Task: estimate the DFT-PBE result for rock-salt TiN (Fm-3m, no. 225).
Answer: net moment 0.0 μB/atom

Task: estimate the PET-OMATPES (a learned potential that was trained on r2SCAN), at its own relaxed structure and not DFT's result for MoPt2-type VPt2 (Immm).
Answer: volume 14 Å³/atom
When VPt2 (Immm) is measured, the volume is 14.39 Å³/atom (diffraction).

Task: estimate the DFT-r2SCAN result for Ba3ZnSb2O9 (P63/mmc) (on the r2SCAN+D4 structure).
Answer: electronic permittivity 3.96

Q: What does optB86b-vdW give for marcasite-type OsP2?
A: The lattice constant a is 5.120 Å, the lattice constant b is 5.924 Å and the lattice constant c is 2.938 Å.
In the lab, it shows a = 5.101, b = 5.902, c = 2.918 Å (on the paper's own axes).

Task: estimate the PBE0 result for CsCl-type YCu.
Answer: energy of formation -0.2 eV/atom
In the lab, it shows a formation enthalpy of -39 kJ/mol.

Task: estimate the revTPSS result for alpha-Na2B4O7.
Answer: energy of formation -2.4 eV/atom
Experiment gives it a formation enthalpy of -777.7 kcal/mol (298 K, crystalline).

Q: What does r2SCAN+D4 give for tongbaite (Cr3C2)?
A: The elastic constant C33 is 425 GPa, the elastic constant C44 is 212 GPa and the elastic constant C66 is 226 GPa.

Task: estimate the DFT-HSE06 result for kotoite-type Mg3(BO3)2.
Answer: static permittivity 7
Experimentally, it has a static permittivity of 7.2 (ceramic, at 16 GHz).